Fe3Co4As (Im-3m) by r2SCAN → volume per atom 12 Å3/atom
lithium metathiogermanate (Fdd2) by r2SCAN → ρ 2.50 g/cm³, formation energy with respect to competing phases -16 meV atom⁻¹, crystal binding energy relative to isolated atoms 3.67 eV per atom
CeNi4Tl (F-43m) by r2SCAN → ρ 10.85 g/cm³, formation energy with respect to competing phases 61 meV atom⁻¹, crystal binding energy relative to isolated atoms 4.34 eV per atom, N(E_F) 1.11 per eV per atom
MnV2O4 (Fd-3m), double counting: following, kelvin: 600 by PBEsol+DMFT at 600 K → magnetic-ion contribution to the states at the poorer edge of that gap 84 %
w-aluminium nitride by r²SCANh → volume per atom 10 Å3/atom [experimental value: volume 10.43 Å³/atom (diffraction)]
1T-Sc2CCl2 by r2SCAN → volume per atom 19 Å3/atom
high-temperature copper cyanide by r2SCAN → ΔH_f 0.4 eV per atom [experimental value: CuCN (phase not stated): formation enthalpy 96.2 kJ/mol (298 K)]
SrMn2O4 (P21/m) by r2SCAN → maximum atomic magnetic moment μ_max 3.19 μ_B, saturation magnetization 0.00 T, lowest energy among non-FM spin configurations, referenced to FM -83 meV per magnetic atom